First-principles data

compound & symmetry & theory & result & observed \\
\hline
AlB2-type MnB2 & - & rVV10 & formation energy from the elements -0.24 eV/atom & formation enthalpy -94.1 kJ/mol (hexagonal, 298.15 K) \\
Bi2ZnB2O7 & No. 32 & SCAN & cell volume per atom 12.1 Å3/atom & volume 12.13 Å³/atom (293 K, diffraction) \\
BaCuSeF & No. 129 & rVV10 & unit-cell edge length a 4.278 Å; unit cell dimension c 9.167 Å & a = 4.239, c = 9.122 Å \\
cubic TiBr4 & - & PET-OMATPES (a learned potential that was trained on r²SCAN), at its own relaxed structure and not DFT's & formation energy from the elements -1.37 eV/atom & formation enthalpy -620 kJ/mol \\
witherite (BaCO3) & Pnma & rVV10 & formation energy from the elements -2.41 eV/atom & formation enthalpy -1218.8 kJ/mol, or -2.5264 eV/atom (298 K) \\
BaZnP2O7 & No. 2 & r²SCAN+rVV10 & static εr 8.6 & - \\
Be & No. 194 & r²SCANh & elastic stiffness constant C33 409 GPa; elastic stiffness constant C44 180 GPa; elastic stiffness constant C66 142 GPa & C33 336.4 GPa (hcp, single crystal, 298 K), C44 166.2 GPa (hcp, single crystal, lowest temperature with data), C66 132.8 GPa \\
CsYCdSe3 & No. 63 & HSE06 & calculated minimum direct energy gap 3.09 eV & optical gap 2.54 eV (for light along the 11.1 Å axis, at an unstated temperature, by optical absorption, on a single crystal) \\